Simulation summary

PBE+SOC run on zirconia (ZrO₂), (001) film, ~8 Å thick, outermost O replaced by S finished: EA = 4.99 eV
DFT (LDA) run on (001) scheelite-type CaZnF₄ surface, slab thickness = 11.0 Å finished: EA = 3.76 eV
LAK run on (112̄0) Mg₂AsCl surface (space group #160), slab thickness = 8.7 Å finished: EA = 4.13 eV
HSE06@PBE run on beta-Ga2O3 (space group C2/m), (100) surface, 6.0 Å film finished: EA = 4.44 eV [measured: electron affinity = 4 eV (single crystal, (100) face, photoemission spectroscopy)]
DFT (LDA) run on silica (SiO₂) (space group #33), (100)-oriented surface, slab thickness = 5.1 Å finished: EA = 3.19 eV [measured: SiO2 (amorphous): electron affinity = 0.9 eV (300 K, approximate)]
PBE+D3(BJ) run on 4H-tin disulfide (space group #186), sheet, 4-layer stack (remark: doubtful) finished: EA = 5.33 eV [measured: SnS2 (P-3m1): electron affinity = 4.16 eV (single crystal, 300 K, slight surface contamination, possible band bending, XPS and IPES)]
DFT-PBEsol run on (010) HfSnO₄ surface (space group #65), slab thickness = 13.6 Å finished: EA = 5.58 eV
DFT-HSE06 run on (0001) β-tin nitride surface, slab thickness = 8.7 Å finished: EA = 5.54 eV
HSE06@PBE run on WMoTe4 (space group C2/m), sheet, 2 layers finished: EA = 3.39 eV
DFT-PBEsol run on (112̄0) Sc₂OSSe surface (space group #186), slab thickness = 7.1 Å finished: EA = 3.38 eV
DFT-r2SCAN run on WSSe (space group #160), sheet, 1L (remark: doubtful) finished: EA = 3.31 eV
DFT (LDA) run on (112̄0) ordered Ga₀.₅Al₀.₅P surface (space group #156), slab thickness = 7.8 Å finished: EA = 4.19 eV
PBE0@PBE run on (100) o-hafnium oxide surface (space group #29), slab thickness = 10.5 Å finished: EA = 2.01 eV [measured: HfO2 (phase not stated): electron affinity = 2.5 eV]
SCAN run on (001) rutile germanium dioxide surface (space group #136), slab thickness = 8.7 Å finished: EA = 6.38 eV
DFT (LDA) run on bismuth telluride (Bi₂Te₃) (space group #166), sheet, 3-layer stack finished: EA = 4.71 eV [measured: Bi2Te3 (R-3m): electron affinity = 5.2 eV]
vdW-DF-cx run on (112̄0) ferroelectric lithium niobate surface (space group #161), slab thickness = 10.3 Å finished: EA = 3.85 eV [measured: LiNbO3 (R3c): electron affinity = 1.5 eV]
DFT-PBEsol run on (0001) hexagonal sodium antimonide surface, slab thickness = 18.9 Å finished: EA = 2.31 eV [measured: Na3Sb (hexagonal, P63/mmc): electron affinity = 2.5 eV (n-type photocathode)]
DFT-PBEsol run on (110) YScN₂ surface (space group #123), slab thickness = 9.4 Å finished: EA = 3.17 eV
DFT-PBE run on magnesium germanium nitride (MgGeN₂) (space group #160), (112̄0)-oriented surface, slab thickness = 6.4 Å finished: EA = 4.07 eV
DFT-PBEsol run on (010) In₂AlAs₃ surface (space group #9), slab thickness = 19.2 Å finished: EA = 4.26 eV
DFT-r2SCAN run on Sb2SeTe2, sheet (remark: doubtful) finished: EA = 4.49 eV
vdW-DF-cx run on rock-salt ZnO (space group Fm-3m), (001) surface, 6.4 Å film finished: EA = 3.88 eV [measured: ZnO (P63mc): electron affinity = 4.35 eV (approximate)]
HSE06@PBE run on (112̄0) ordered Ga₀.₅Al₀.₅As₀.₅Sb₀.₅ surface (space group #160), slab thickness = 10.6 Å finished: EA = 4.06 eV
DFT (LDA) run on Pt₃TeS₂Se₃, sheet finished: EA = 4.56 eV